According to PBEsol, lithium cadmium gallium sulfide (LiCd2GaS4) (I-4) (+4.5% (001) biaxial strain) has a volume of 22.7 Å³ per atom.
According to SevenNet-l3i5 (machine-learned potential), CaSbO3 (R-3) has a volume of 14.1 Å³ per atom.
According to r2SCAN, GeMg4O5 (I4/mmm) has a volume of 10.2 Å³ per atom.
According to r2SCAN+rVV10, PbInAlMgO6 (R3) has a volume of 11.3 Å³ per atom.
At the PBEsol level, Cu4As6N12O (I-43m) (9 GPa) shows a volume of 12.0 Å³ per atom.
According to rev-vdW-DF2, bismuth selenide (Bi3Se4) (R-3m) (2 GPa) has a volume of 27.8 Å³ per atom. As measured, Bi3Se4 (R-3m) at ambient pressure has a volume of 29.67 Å³/atom (diffraction).
According to rev-vdW-DF2, Ga5Al3Se5S3 (P3m1) (+1.5% uniaxial strain along [1-100]) has a volume of 24.0 Å³ per atom.
According to PBEsol, CrKS2O8 (P-3) has a volume of 13.2 Å³ per atom.
According to rev-vdW-DF2, silver(I) tricyanomethanide (Ima2) (+0.8% (010) biaxial strain) has a volume of 15.3 Å³ per atom.
At the TM level, sodium copper selenide (NaCuSe) (Cmme) (+2% (001) biaxial strain) shows a volume of 23.4 Å³ per atom. As measured, unstrained NaCuSe (P4/nmm) has a volume of 19.11 Å³/atom (diffraction).
At the r2SCAN level, cesium lead mercury chloride (Cs2PbHgCl6) (Fm-3m) shows a volume of 33.1 Å³ per atom.
At the PBEsol level, Hg4CdS2Se3 (Imm2) shows a volume of 27.4 Å³ per atom.
According to WC, lead cadmium tin sulfide (Pb2CdSnS4) (P4mm) (+1.5% (001) biaxial strain) has a volume of 24.6 Å³ per atom.
At the PBEsol level, Pb4O2TeSe (Amm2) shows a volume of 25.4 Å³ per atom.
At the HSE06 level, the Nb-Au compound NbAu2 (P6/mmm) shows a volume of 17.1 Å³ per atom. When NbAu2 (P6/mmm) is measured, the volume is 16.89 Å³/atom (diffraction).
At the EAM (force field) level, the Mo-Ni compound MoNi5 (P-62m) (10 GPa) shows a volume of 11.0 Å³ per atom.
According to LDA, barium strontium thallium telluride (BaSrTl4Te4) (P2/m) has a volume of 34.8 Å³ per atom.
According to SevenNet-l3i5 (machine-learned potential), strontium nickel zinc silicide (SrNiZnSi) (R3m) has a volume of 20.1 Å³ per atom.
According to r2SCAN+D3(BJ), C14H4Br10 (P-1) (2 GPa) has a volume of 15.6 Å³ per atom. As measured, C14H4Br10 (P-1) at ambient pressure has a volume of 17.65 Å³/atom (273 K, diffraction).
According to PET-OMat-S (machine-learned potential), the Ba-Au-In-Ga compound Ba2Au3In4Ga (P-4m2) (-1.5% (100) biaxial strain) has a volume of 26.9 Å³ per atom.
According to PBEsol, the Ru-Ir-Co compound Ru2Ir3Co (Amm2) (+2% axial strain in the [100] direction) has a volume of 13.4 Å³ per atom.
According to r2SCAN, the Li-Nb-Co-Al compound LiNbCoAl (P42/mmc) has a volume of 13.4 Å³ per atom.
At the PBEsol level, calcium iron carbide (CaFe2C2) (I4/mmm) shows a volume of 11.6 Å³ per atom.
At the vdW-DF3-opt2 level, the Ta-W-Ir compound Ta2W2Ir (I4/mmm) shows a volume of 16.3 Å³ per atom.